Calculated properties

Calculations on Mg7Hg6MoTe13I (R3) with r2SCAN+rVV10 yield a formation energy of -0.48 eV per atom.
Calculations on Mg2TiO3 (R3m) with r2SCAN yield a density of 4.27 g/cm³ and a cohesive energy of 5.61 eV/atom.
With r2SCAN+rVV10, we obtain for HfZr3O (Pm-3m) a bulk modulus of 138 GPa.
Calculations on HgCd6Te7 (R3) with r2SCAN+rVV10 yield a volume of 34.6 Å³ per atom.
Calculations on alpha-SrHPO4 with HSE06 yield a calculated band gap of 7.09 eV.
With r2SCAN, we obtain for Y2Os2O7 pyrochlore (remark: the magnetic order is undecided) a largest atomic moment of 0.98 μB and a magnetisation of 0.00 T.
Calculations on Ca2Al2SiO7 (P21) with r2SCAN+U, at the excited state's structure yield a depth of Ce³⁺'s 5d level below the conduction band of 0.99 eV.
With r2SCAN, we obtain for the (101) surface of RhIrGe2 (Pmn21) a surface energy of 1.40 J/m².
Calculations on Ti5Ag4 (P3m1) with r2SCAN yield a volume of 17.3 Å³ per atom.
With r2SCAN, we obtain for ZrGa2 (Cmmm) a volume of 17.7 Å³ per atom. When ZrGa2 (Cmmm) is measured, the volume is 17.69 Å³/atom (diffraction).
With r2SCAN+rVV10, we obtain for Cs9SbTe3 (P4/mmm) a volume of 54.7 Å³ per atom.
With r2SCAN+rVV10, we obtain for the (10-12) surface plane of PdXe35 (P-6m2) (remark: perhaps lowered by a distortion) a surface energy of 0.05 J/m².
With HSE06, we obtain for Cr2B9P13 (P3m1) a bulk modulus in HSE06 of 171 GPa, a shear modulus in HSE06 of 151 GPa and a Young's modulus in HSE06 of 350 GPa.
Calculations on Ca4Ni3V(P2O7)4 (P1) with r2SCAN+U yield a volume of 11.4 Å³ per atom.
Calculations on SrPtO3 (Pnma) with r2SCAN yield an elongation of the equilibrium shape of 1.01, a flatness of the equilibrium shape of 1.27, a share of the equilibrium shape on its main form of face of 30 %, a mean surface energy of the equilibrium shape of 1.25 J/m², a formation energy of a 5 nm particle of -1.602 eV per atom and a sphericity of the equilibrium shape of 0.92.
Calculations on Zn2Ge3O8 (Cmc21) with r2SCAN yield a shear modulus of 86 GPa and a Young's modulus of 223 GPa.
With HSEsol, we obtain for Ba6Zn6ZrS14 (I4/mcm) a calculated least direct gap of 2.60 eV, a calculated band gap with spin-orbit coupling of 2.54 eV, a density of 4.54 g/cm³ and an energy above competing phases of 4 meV/atom.
With G0W0 with spin-orbit coupling, we obtain for CsTaF6 (R-3) a calculated band gap of 11.09 eV.
With r2SCAN, we obtain for Lu3GeC (Cmcm) a largest atomic moment of 0.07 μB, a magnetisation of 0.00 T and a size of the spin polarisation at Fermi level of 0.00 %.
With r2SCAN, we obtain for the (30-31) surface plane of PaNi5 (P6/mmm) a work function of 4.25 eV.
Calculations on the (3 1 0) surface plane of Al2TiO5 (Cc) with r2SCAN (remark: may be polar) yield a surface energy of 1.70 J/m².
Calculations on the (2 2 1) surface plane of Zr2TiNi2 (Pnnm) (spin-restricted) with r2SCAN yield a surface energy of 1.89 J/m².
With r2SCAN, we obtain for B3ON2F (P21/c) an electronic permittivity by r2SCAN of 2.89.
Calculations on ilmenite-type NaNbO3 with derived from the study of a defect (r2SCAN, against HSE06's band edges), and from the study of self-trapping (r2SCAN, with the carrier's self-interaction removed) yield a cost of replacing a hole by a proton of -1.54 eV.